| Formula | Symmetry | System | Method | Remark | Result | measured |
|---|---|---|---|---|---|---|
| Ba6Bi3N2 | I4/mmm | - | hybrid DFT (HSE06) | doubtful: it relaxed to a cell whose proportions differ from the given one's by over 8% | density of states within about 0.4 eV of the Fermi energy 0.599 states/eV per atom | - |
| HfCa$_{2}$O$_{4}$ | I4/mmm | - | BLYP | - | calculated VBM–CBM gap 3.5 eV | - |
| C6Br4O6Ru2 | C2/m | at 4 GPa | PBE0 | - | calculated VBM–CBM gap 4.2 eV | - |
| WHf$_{4}$N$_{4}$ | I4/m | +2.4% (100) biaxial strain | DFT (PBEsol) | - | atomic volume 12 Å³ per atom | - |
| Bi$_{2}$PbO$_{6}$ | P$\bar{3}$1m | - | DFT (r2SCAN) | - | effective mass of electrons 0.39 m_0 | - |
| Cu$_{5}$Rh | P4/mmm | - | DFT (r2SCAN) | - | density of states within about 0.2 eV of the Fermi energy 0.634 states/eV per atom; ΔE relative to C2/m 24.43 meV per atom | - |
| Sn$_{2}$MoS$_{2}$Se$_{4}$ | P3m1 | P = 3 GPa | r2SCAN+rVV10 | - | density of states within about 0.2 eV of the Fermi energy 0.162 states/eV per atom | - |
| Be$_{2}$Mg$_{2}$S$_{3}$Te | Pmmm | - | PET-OMat-S (machine-learned potential) | - | atomic volume 17 Å³ per atom | - |
| ε-FeSi | - | -1.5% (110) biaxial strain | HSEsol | - | onset of the high-absorption region (α ≥ 10/μm) 1.460 eV; reflectance at 589 nm 45.80 %; index of refraction n for 589 nm light 4.804; extinction coefficient k at 589 nm 1.329; index of refraction n for 193 nm light 3.072; extinction coefficient k at 193 nm 1.898 | - |
| Be$_{2}$Cd$_{5}$STe$_{6}$ | Cm | - | PET-OMat-S+D3(BJ) (machine-learned potential) | - | Voigt–Reuss–Hill shear modulus 16.82 GPa; Hill-averaged Young's modulus 45.06 GPa; VRH Poisson's ratio 0.339; aggregate compressional wave velocity V$_{P}$ 3.499 km s⁻¹; shear sound speed (polycrystalline) 1.727 km s⁻¹; elastic-constant Debye temperature T$_{D}$ 187.9 K | - |
| CsLiHgTe2 | I-4m2 | - | DFT (PBEsol) | doubtful | static dielectric constant 14 | - |
| GaRhZr | P$\bar{6}$2m | - | SevenNet-l3i5 (machine-learned potential) | - | formation energy from the elements -0.8 eV/atom | - |
| TaRb$_{3}$Te$_{4}$ | I$\bar{4}$3m | +3.6% (001) biaxial strain, out-of-plane dimension fixed | MS1 | - | harmonic average of the effective mass of holes over crystal directions 1.038 m_0; E$_{strain}$ 8.722 meV per atom; average in-plane stress (tensile positive) 0.814 GPa | - |
| Pd$_{6}$Se | R$\bar{3}$m | - | DFT (r2SCAN) | - | lattice parameter a 4.433 angstrom; c lattice constant 18.98 angstrom; density ρ 11.06 g/cm³; average nearest-neighbor distance 2.631 angstrom | - |
| Sn4CGe3 | P3m1 | +5.4% shear strain between [0001] and [1-100] | DFT (PBEsol) | - | density of states within about 0.2 eV of the Fermi energy 0.271 states/eV per atom; E$_{strain}$ 5.628 meV per atom; shear stress 1.327 GPa | - |
| ordered GaSe$_{0.25}$S$_{0.75}$ | C2/m | C2/m ordering, 50% unlike pairs | r2SCAN+D3(BJ) | - | formation energy from the elements -0.8 eV/atom | - |
| W$_{4}$Nb$_{2}$TaNi | C2/m | -2% (001) biaxial strain | PET-OMAD-S (machine-learned potential) | - | atomic volume 15 Å³ per atom | - |
| Sn$_{2}$Ag$_{3}$Ni$_{3}$ | P4mm | - | DFT (PBEsol) | - | density of states within about 0.2 eV of the Fermi energy 0.590 states/eV per atom | - |
| cubic perovskite FeBaO$_{3}$ | - | uniaxial [111] strain of +1.2% | PET-OMat-S (machine-learned potential) | - | atomic volume 13 Å³ per atom | unstrained FeBaO3 (R3m): volume 13.08 Å³/atom (293 K, diffraction) |
| Mg$_{4}$CdSe$_{3}$Te$_{2}$ | Cm | - | r2SCAN+rVV10 | - | formation energy from the elements -1.1 eV/atom | - |
| VLaSrO$_{4}$ | Cmcm | - | hybrid DFT (HSE06) | - | largest atomic spin magnetic moment 1.566 μ_B | - |
| SnZr$_{4}$C$_{2}$Se | P$\bar{6}$m2 | - | hybrid DFT (HSE06) | - | atomic volume 17 Å³ per atom | - |
| TaZrHfSe$_{6}$ | P3m1 | +1% (0001) biaxial strain | rev-vdW-DF2 | - | atomic volume 24 Å³ per atom | - |
| SnZrLaKO$_{6}$ | I$\bar{4}$ | +2% (110) biaxial strain, out-of-plane dimension fixed | DFT (r2SCAN) | - | average nearest-neighbor distance 2.204 angstrom; smallest first-neighbour distance of potassium 2.803 angstrom; maximum first-shell bond length around potassium 3.588 angstrom | - |